Calculated properties

Within HSE06, Al2In2N2PAs (Pmm2) ((100) in-plane biaxial strain of +2%, no out-of-plane cell relaxation) is found to have a theoretical E_g of 0.00 eV. Within RPA@r2SCAN, IrRh3In4 (Im-3m) is found to have a ΔH_f of -0.42 eV/atom. CsCl-type iron monosilicide (at 12 GPa) was studied in MS2, where its N(E) within ~0.2 eV of E_F equals 0.070 states/eV per atom. Nb2CSb MAX phase (P63/mmc) was studied in PBEsol, where its elastic stiffness coefficient c33 equals 284.0 GPa, its elastic stiffness coefficient c44 equals 121.8 GPa, its Hill-averaged Poisson ratio equals 0.308, its isotropic aggregate V_P equals 5.942 km/s, its speed of sound (shear waves, polycrystal) equals 3.132 km/s and its θ_D from elastic constants equals 418.0 K. Within HSE06, Ag4Zn2InGa (Cmmm) is found to have a N(E) within ~0.4 eV of E_F of 0.242 states/eV per atom, a maximum phonon frequency at Γ (simulation cell) of 163.2 cm-1 and an energy relative to the composition-weighted average of Ag2ZnIn and Ag2ZnGa in their I4/mmm forms of 5.481 meV atom⁻¹. Within MACE-MPA-0+D3(BJ) (machine-learned potential), Hf3S4Se2 (P31m) is found to have a G_H of 25.54 GPa, a Hill-averaged Young's modulus of 63.00 GPa, an elastic stiffness coefficient c11 of 139.9 GPa, an elastic stiffness coefficient c12 of 25.78 GPa, an elastic stiffness coefficient c13 of 9.52 GPa and an elastic stiffness coefficient c33 of 43.83 GPa. germanium dioxide (GeO2) (I41/amd) was studied in HSE06, where its theoretical lowest direct band-gap energy E_dir equals 5.102 eV. As measured, GeO2 (rutile, P42/mnm) has a band gap of 4.68 eV (10 K, optical absorption). Within PBEsol, Pt4SiP (R-3m) is found to have an average volume per atom of 15.3 Å³/atom. Within SG4, Ca4AuZn (P4/mmm) is found to have a ΔH_f of -0.30 eV/atom. Within PBEsol, NaYSeTe (I212121) is found to have an average volume per atom of 31.3 Å³/atom. Within r²SCAN, lanthanum tantalate (LaTaO4) (P2/c) is found to have a G_H of 63.48 GPa, a Hill-averaged Young's modulus of 166.4 GPa, a Hill-averaged Poisson ratio of 0.311, an isotropic aggregate V_P of 5.484 km/s and a speed of sound (shear waves, polycrystal) of 2.873 km/s. Zr5NbC2N4 (P-6m2) was studied in PBEsol, where its room-temperature resistivity equals 25.9 μΩ-cm. Within r²SCAN, RuSbAs (P21/c) is found to have a N(E) within ~0.4 eV of E_F of 0.659 states/eV per atom, a G_H of 44.30 GPa, a Hill-averaged Young's modulus of 119.2 GPa, a Hill-averaged Poisson ratio of 0.345, an isotropic aggregate V_P of 4.750 km/s and a speed of sound (shear waves, polycrystal) of 2.311 km/s. Within r²SCAN, GaAl2BP4 (P3m1) (biaxial ε_∥ = +1.5%, (0001) plane) is found to have a theoretical lowest direct band-gap energy E_dir of 0.935 eV. InGa5AlP7 (R3m) was studied in PET-MAD-S 1.6 (machine-learned potential), where its average volume per atom equals 21.0 Å³/atom. Within r²SCAN, Ba2SrLu4O9 (R3) is found to have a crystallographic density D_x of 7.912 g/cc, an average nearest-neighbor distance ⟨d_NN⟩ of 2.253 Å, a unit-cell parameter a of 5.951 Å, a c of 24.76 Å, an avg. distance from Ba to its 3 NNs of 2.700 Å and an avg. distance from Sr to its 3 NNs of 2.511 Å. Within PBEsol, ordered Cs0.4Li0.6At (C2/m) (biaxial ε_∥ = +3.6%, (100) plane) is found to have an average volume per atom of 41.6 Å³/atom. Within HSE06, silver tetrafluoroborate (AgBF4) (Cmcm) is found to have an average volume per atom of 14.4 Å³/atom. As measured, AgBF4 (Pnma) has a volume of 12.09 Å³/atom (diffraction). Within SevenNet-l3i5 (machine-learned potential), Zr4PdZn (Cmmm) is found to have a K_0 of 103 GPa. Within r2SCAN+SOC, YHf2N3 (P-3m1) is found to have a N(E) within ~0.2 eV of E_F of 0.242 states/eV per atom. Within AM05, LaY2Cu (P4mm) is found to have a N(E) within ~0.2 eV of E_F of 1.521 states/eV per atom. Within PET-MAD-S 1.6+D3(BJ) (machine-learned potential), Ba2CN2Br2 (C2/m) (biaxial ε_∥ = -1.5%, (001) plane) is found to have an average volume per atom of 26.2 Å³/atom. Within HSE06, Al2Ga2P3As (P3m1) is found to have an average volume per atom of 21.1 Å³/atom. Within WC, HfSSe (P3m1) ((0001) in-plane biaxial strain of -2.4%, no out-of-plane cell relaxation) is found to have a theoretical E_g of 0.00 eV. nickel carbodiimide (NiCN2) (P-6m2) was studied in PBEsol, where its maximum phonon frequency at Γ (simulation cell) equals 1979 cm-1 and its largest single-site spin moment (m_max) equals 1.005 Bohr magnetons. ScTiCu4In2 (P4/mmm) was studied in HSEsol, where its theoretical E_g equals 0.00 eV. Within HSE06+D3(BJ), Al2TeSeAt2 (P-1) is found to have a ΔH_f of -0.76 eV/atom. Al3N2P (I-4m2) (constrained to the Ga3N2P lattice) was studied in vdW-DF-cx, where its N(E) within ~0.2 eV of E_F equals 0.045 states/eV per atom. SnGe8Si3 (Pmm2) was studied in v2-sregTM (remark: doubtful: the gap is so narrow that the bands may be inverted), where its reciprocal of the direction-averaged inverse hole effective mass equals 0.106 m₀. Bi4As2Se3 (P-3m1) (-2% uniaxial strain along [1-100]) was studied in HSE06+D3 (remark: without LO-TO splitting), where its maximum zone-center phonon frequency (no LO-TO splitting) equals 188 cm-1. Co2Al2Si (P-3m1) was studied in PBEsol, where its elastic stiffness coefficient c33 equals 313.2 GPa, its elastic stiffness coefficient c44 equals 114.2 GPa, its unscreened plasma energy averaged over polarisation directions equals 4.944 eV, its ħω_p,ab equals 5.328 eV, its ħω_p,c equals 4.070 eV and its ⟨ρλ⟩ (orientational average) equals 9.803 10⁻¹⁶ Ω m². Within vdW-DF, strontium stannate (SrSnO3) (R-3) is found to have an average volume per atom of 16.0 Å³/atom. Experimentally, SrSnO3 (Pnma) has a volume of 13.13 Å³/atom (diffraction).